Computed values

yttrium orthoniobate in P-4m2, under 6 GPa pressure; GW (G0W0@PBE); calculated minimum direct band gap 3.285 eV; vs experiment: YNbO4 (monoclinic fergusonite, C2/c) at ambient pressure: band gap = 4.55 eV (powder, UV-vis diffuse reflectance)
GeC5Si2 in Cm, [100] axis strained uniaxially by -1%; revPBE; calculated minimum direct band gap 1.819 eV
ordered PbSe0.5Te0.5 in P4/mmm; PW91 (remark: doubtful: the gap is so narrow that the bands may be crossed or inverted); calculated minimum direct band gap 0.048 eV; vs experiment: PbSe0.5Te0.5 (alloy, Fm-3m): band gap = 0.3 eV (300 K, optical gap)
ordered Cd0.25Zn0.75S0.25Se0.75 in R3m, uniaxial ε_[1-100] = +2%, ε⊥ = 0; LDA; calculated minimum direct band gap 1.002 eV
ordered CdS0.8Se0.2 in Imm2, [001] axis strained uniaxially by +1.2%; PBEsol; calculated minimum direct band gap 0.778 eV
cubic caesium lead fluoride; PBE+D3; calculated minimum direct band gap 2.681 eV
MgZnZr4O10 in Amm2; PBEsol; calculated minimum direct band gap 4.348 eV
ordered ZnS0.5Se0.5 in R3m; PBE0@PBE; calculated minimum direct band gap 3.315 eV
tritin tetranitride in P31c; LDA; calculated minimum direct band gap 0.304 eV; vs experiment: Sn3N4 (γ, spinel, Fd-3m): band gap = 1.55 eV
KBiHf2O6 in Fm-3m; PBEsol; calculated minimum direct band gap 1.000 eV
h-boron nitride in P6_3/mmc, P63/mmc starting geometry; HSE06; calculated minimum direct band gap 4.810 eV; vs experiment: BN (hexagonal (layered), P63/mmc): smallest direct gap = 6.42 eV (film, 300 K, photocurrent excitation spectroscopy)
Cd3Br4Cl2 in P-1, -1.2% (100) biaxial strain; LDA; calculated minimum direct band gap 2.822 eV